Simulation summary

HSE06 gives the (101) surface of tetragonal intermetallic Zr2Ta2Rh [#139] (6.5 Å thick layer) a theoretical band gap of 0.0 eV.
HSE06 predicts that ZnSb2 [P21/c] has a theoretical band gap of 0.9 eV.
HISS gives the (11-20) surface of O3-type sodium titanium disulfide (6.9 Å thick layer) (remark: doubtful) a theoretical band gap of 0.8 eV.
HISS predicts that the (110) surface of cubic tantalum manganese silicide TaMn2Si [#225] (6.2 Å thick layer) has a theoretical band gap of 0.0 eV.
PBEsol gives the (100) surface of orthorhombic scandium digermanide (ScGe2) [#63] (3.9 Å thick layer) a theoretical band gap of 0.0 eV. When bulk ScGe2 (Cmcm) is measured, the band gap is 0 eV (a metal, no gap).
PBEsol gives tetragonal AlB2As3 [#119] a theoretical band gap of 0.5 eV.
DSH predicts that monoclinic barium hafnium oxide Ba2Hf3O8 [#12] has a theoretical band gap of 7.1 eV.
HSEsol predicts that BaCaSnAsP [Cmc21] has a theoretical band gap of 1.0 eV.
HSE06 predicts that tetragonal intermetallic Ti3W2Zn [#123] has a theoretical band gap of 0.0 eV.
r²SCAN+rVV10 gives the (010) surface of orthorhombic PtGeTe [#29] (6.3 Å thick layer) a theoretical band gap of 0.6 eV.
WC predicts that monoclinic ZnHg2In3P3S3 [#8] has a theoretical band gap of 0.5 eV.
HSE06 gives the (100) surface of tetragonal Ca2Sc2Sb2P [#139] (12.1 Å thick layer) a theoretical band gap of 0.0 eV.
HSE06 gives the (10-10) surface of hexagonal magnesium platinum gallium germanide Mg3PtGa3Ge2 [#189] (17.5 Å thick layer) a theoretical band gap of 0.0 eV.
HISS+SOC gives Nb3Ni5Sb5 [C2] a theoretical band gap of 0.7 eV.
PBEsol predicts that Mg4SnSe3Te2 [Cm] has a theoretical band gap of 0.3 eV.
HSE12s gives tetragonal aluminium nitride (AlN) [#136] a theoretical band gap of 5.4 eV. As measured, AlN (P63mc) has a band gap of 6.23 eV (300 K).
r2SCAN gives the (10-11) surface of hexagonal elemental bismuth (Bi) [#194] (7.7 Å thick layer) a theoretical band gap of 0.0 eV. Measurements on Bi (phase not stated) find a band gap of 0.8 eV (monolayer, planar honeycomb bonded to SiC(0001), topologically nontrivial gap).
HSEsol predicts that tetragonal strontium cobalt nickel phosphide SrCoNiP2 [#119] has a theoretical band gap of 0.0 eV.
rev-vdW-DF2 predicts that the (110) surface of tetragonal intermetallic Ca3AgIn2 [#123] (10.5 Å thick layer) has a theoretical band gap of 0.0 eV.
LDA (VWN) predicts that hexagonal intermetallic ScCu2Al3 [#191] has a theoretical band gap of 0.0 eV.
rMS-RPBEl gives orthorhombic intermetallic RhPd5 [#65] a theoretical band gap of 0.0 eV.
HSE06 predicts that the (110) surface of tetragonal intermetallic Ti2NbZn3 [#123] (4.0 Å thick layer) has a theoretical band gap of 0.0 eV.
HISS+SOC gives the (100) surface of monoclinic Cs2HfCl4Br2 [#12] (12.7 Å thick layer) a theoretical band gap of 5.6 eV.
PBEsol+DMFT predicts that the (100) surface of orthorhombic strontium chromium manganese fluoride SrCrMn2F8 [#65] (7.0 Å thick layer) (remark: not the ground state) has a theoretical band gap of 4.2 eV.